{"formula": "tetragonal silver zinc phosphate", "sg": "I-4", "case": "+1.6% biaxial strain parallel to (001)", "xc": "DFT-r2SCAN", "volume per atom [Å3/atom]": 14.2, "experimental value": "unstrained AgZnPO4 (P21/c): volume = 14.08 Å³/atom (296 K, diffraction)"}
{"formula": "tetragonal Sc3ZrCu2", "sg": "P4/mmm", "xc": "DFT-PBEsol", "bulk modulus B [GPa]": 88}
{"formula": "trigonal Pt2AgB", "sg": "P-3m1", "xc": "DFT-r2SCAN", "near-Fermi-level density of states (DOS, window half-width ≈ 0.2 eV) [states/eV per atom]": 0.228, "avg. Fermi velocity vF [10⁵ m/s]": 7.295, "Hill shear modulus [GPa]": 34.77, "VRH Young's modulus [GPa]": 97.31, "elastic constant C11 [GPa]": 191.2, "elastic constant C12 [GPa]": 124.8}
{"formula": "NiCu2", "sg": "P-3m1", "case": "+2.25% uniaxial strain along [11-20], other dimensions held", "xc": "DFT-HSE06", "remark": "without LO-TO splitting", "top zone-centre optical mode [cm^-1]": 242}